DFT results

HfTaSe4, 2D slab, biaxial strain ε∥ = -2% by DFT (PBE) => electron work function 4.8 eV
orthorhombic SrFe5P3 [Cmcm] by DFT (PBE) => volume per atom 14 Å^3/atom
orthorhombic HfO2 [Pca21] by DFT (PBEsol) => lattice parameter a 5.205 Å, b lattice parameter 4.998 Å, lattice parameter c 5.021 Å, density ρ 10.70 g/cm³, average nearest-neighbor distance ⟨dNN⟩ 2.054 Å, min. NN distance for Hf 2.026 Å [experimental value: HfO2 (phase not stated): density 10.108 g/cm³ (X-ray diffraction)]
W2Mo2S7Se [Pm] by PET-OMAD-S+D3(BJ) (machine-learned potential) => volume per atom 17 Å^3/atom
tetragonal HgBr [I4/mmm] by rev-vdW-DF2 => calculated band gap Eg 1.7 eV
orthorhombic TiMo [Cmmm], P = 12 GPa by DFT (PBE) => lattice parameter a 3.107 Å, b lattice parameter 4.579 Å, lattice parameter c 4.219 Å, density ρ 7.957 g/cm³, average nearest-neighbor distance ⟨dNN⟩ 2.620 Å, shortest Ti nearest-neighbour distance 2.620 Å
trigonal Cd6SSe4Te [P3m1] by MACE-MPA-0 (machine-learned potential) => incompressibility 39 GPa
tetragonal AlCu [P4/mmm] by WC (remark: doubtful) => average band velocity magnitude at EF 8.986 10⁵ m/s
orthorhombic ordered Mo0.25W0.75S2 [Imm2], +2.4% strain along [001], no Poisson relaxation by PBE+D3(BJ) => strain energy 7.084 meV/atom, applied uniaxial stress (σ > 0 for tension) 5.490 GPa
WS2, 2D slab, biaxial strain ε∥ = +0.8% by WC => calculated band gap Eg 1.8 eV
rhombohedral In2GaAlO6 [R3], under uniaxial strain of -0.75% in the [1-100] direction by PBEsol+D3(BJ) => calculated minimum direct band gap 2.145 eV
rhombohedral PdCo [R-3m] by DFT (PBE) => density ρ 10.28 g/cm³, average nearest-neighbor distance ⟨dNN⟩ 2.647 Å, lattice parameter a 2.680 Å, lattice parameter c 12.89 Å, mean distance between the palladium site and the 12 closest atoms 2.664 Å
orthorhombic TiMoAl2 [Pmmm] by EAM (force field) (remark: without LO-TO splitting) => highest phonon wavenumber at q = 0 (without LO–TO splitting) 276 cm^-1
delafossite CuInO2 [R-3m], biaxially strained by +2.25% in the (11-20) plane by DFT (r2SCAN) (remark: without LO-TO splitting) => highest phonon wavenumber at q = 0 (without LO–TO splitting) 633 cm^-1 [experimental value: unstrained CuInO2 (3-layer polytype, R-3m): highest zone-centre phonon 678 cm⁻¹ (powder, Raman)]
rhombohedral GaBP2 [R3m], under uniaxial strain of +1% in the [0001] direction by DFT (PBEsol) => calculated minimum direct band gap 1.253 eV
monoclinic ordered Ga0.875Al0.125N [Cm] by DFT (r2SCAN) => density ρ 5.785 g/cm³, average nearest-neighbor distance ⟨dNN⟩ 1.927 Å, lattice parameter a 10.32 Å, b lattice parameter 6.346 Å, lattice parameter c 7.539 Å, ∠(a, c) of the conventional cell 133.2 degrees